Benchmark for periclase (MgO)

### C11
| source | value | notes |
|---|---|---|
| PET-OMAD-S (machine-learned potential) | 295.9 GPa | calculated |
| PBE+D3 | 296.7 GPa | calculated |
| TPSS | 292.9 GPa | calculated |
| PBE0 | 306 GPa | calculated |
| hybrid DFT (HSE06) | 306 GPa | calculated |
| DFT (r2SCAN) | 320.6 GPa | calculated |
| DFT-PBEsol | 295.4 GPa | calculated |
| DFT-PBE | 275 GPa | calculated |
| revPBE+D3 | 316 GPa | calculated |
| rVV10 | 275 GPa | calculated |
| CHGNet 0.3.0 (machine-learned potential) | 214.6 GPa | calculated |
| r2SCAN+D3 | 329 GPa | calculated |
| LAK | 316.5 GPa | calculated |
| r2SCANh | 320 GPa | calculated |
| experiment | 286 GPa | single crystal, 298 K, adiabatic |
| experiment | 293 GPa | cubic, single crystal, 298 K |

### Longitudinal speed of sound
| source | value | notes |
|---|---|---|
| DFT-PBE | 9.432 km/s | calculated |
| optB88-vdW | 9.58 km/s | calculated |
| r2SCAN+D4 | 9.87 km/s | calculated |
| BLYP | 9.3 km/s | calculated |
| PBE+D3(BJ) | 9.748 km/s | calculated |
| rVV10 | 9.47 km/s | calculated |
| r2SCAN+D3 | 9.93 km/s | calculated |
| SevenNet-0 (machine-learned potential) | 8.431 km/s | calculated |
| DFT-PBEsol | 9.579 km/s | calculated |
| DFT (r2SCAN) | 9.895 km/s | calculated |
| DFT (LDA) | 9.771 km/s | calculated |
| rSCAN | 9.928 km/s | calculated |
| r2SCAN+U+rVV10, from the elastic constants | 9.88 km/s | calculated |
| LDA+U | 9.804 km/s | calculated |
| experiment | 9.696 km/s | rock salt, 293 K, Hill average of single-crystal constants, resonance |
| experiment | 9.692 km/s | - |

### Static dielectric constant
| source | value | notes |
|---|---|---|
| hybrid DFT (HSE06) | 10 | calculated |
| PBE+D3(BJ) | 9.84 | calculated |
| r2SCAN0 | 9.25 | calculated |
| DFT-PBE | 10.89 | calculated |
| r2SCANh | 9.53 | calculated |
| PBE0 | 10 | calculated |
| PBE+D3 | 10.1 | calculated |
| r2SCAN+D3 | 9.35 | calculated |
| DFT-PBEsol | 9.996 | calculated |
| r2SCAN+D3(BJ)-ATM | 9.473 | calculated |
| DFT (LDA) | 9.663 | calculated |
| revPBE | 11.8 | calculated |
| HSE06+D3 | 9.02 | calculated |
| DFT (r2SCAN) | 9.748 | calculated |
| experiment | 10 | cubic |
| experiment | 9.65 | periclase, at 1 MHz |

### Band gap
| source | value | notes |
|---|---|---|
| evGW@r2SCAN | 8.47 eV | calculated |
| GW (G0W0 from HSE06) | 7.99 eV | calculated |
| DFT (r2SCAN) | 5.69 eV | calculated |
| GW (G0W0 from LDA) | 7.50 eV | calculated |
| PBE0, on the r2SCAN structure | 7.28 eV | calculated |
| DD-r2SCANH | 8.65 eV | calculated |
| PBE0 | 7.24 eV | calculated |
| HISS | 7.81 eV | calculated |
| DFT-PBE | 4.51 eV | calculated |
| hybrid DFT (HSE06) | 6.54 eV | calculated |
| r2SCAN+D3 | 5.84 eV | calculated |
| vdW-DF | 4.39 eV | calculated |
| GW (G0W0 from PBEsol) | 7.23 eV | calculated |
| DFT-PBEsol | 4.64 eV | calculated |
| experiment | 8.0 eV | probably optical gap |

### Cohesive energy
| source | value | notes |
|---|---|---|
| diffusion Monte Carlo on cohesion (with LDA's fixed nodes) | 5.13 eV/atom | calculated |
| AFQMC, on the r2SCAN structure | 5.18 eV/atom | calculated |
| diffusion Monte Carlo, on the r2SCAN structure | 5.14 eV/atom | calculated |
| AFQMC on cohesion (with the RPA's size correction) | 5.18 eV/atom | calculated |
| the RPA on formation and cohesion (on PBEsol's orbitals) | 4.9 eV/atom | calculated |
| DFT (r2SCAN) | 5.25 eV/atom | calculated |
| the RPA on formation and cohesion (on r2SCAN's orbitals) | 4.98 eV/atom | calculated |
| DFT-PBE | 4.99 eV/atom | calculated |
| r2SCAN+rVV10 | 5.36 eV/atom | calculated |
| AFQMC | 5.182 eV/atom | calculated |
| RPA, on the r2SCAN structure | 4.98 eV/atom | calculated |
| experiment | 1000 kJ/mol, or 5.182 eV per atom | - |
| experiment | 5.225 eV per atom | - |
| experiment | 991 kJ/mol, or 5.14 eV per atom | 0 K, from formation enthalpies |
| experiment | 5.2 eV per atom | with the zero-point energy taken out |

### Density
| source | value | notes |
|---|---|---|
| DFT-PBE | 3.48 g/cm³ | calculated |
| DFT-PBEsol | 3.585 g/cm³ | calculated |
| rev-vdW-DF2 | 3.558 g/cm³ | calculated |
| r2SCAN+U | 3.6 g/cm³ | calculated |
| SCAN | 3.65 g/cm³ | calculated |
| PBE0 | 3.61 g/cm³ | calculated |
| PBE+D3(BJ) | 3.594 g/cm³ | calculated |
| r2SCAN+D3(BJ) | 3.679 g/cm³ | calculated |
| DFT (LDA) | 3.713 g/cm³ | calculated |
| DFT (r2SCAN) | 3.602 g/cm³ | calculated |
| HSE06+D3 | 3.74 g/cm³ | calculated |
| derived from the RPA on the volume (on r2SCAN's orbitals) | 3.613 g/cm³ | calculated |
| hybrid DFT (HSE06) | 3.61 g/cm³ | calculated |
| r2SCAN+rVV10 | 3.62 g/cm³ | calculated |
| experiment | 3.6 g/cm³ | periclase, 298 K |
| experiment | 3.57 g/cm³ | periclase |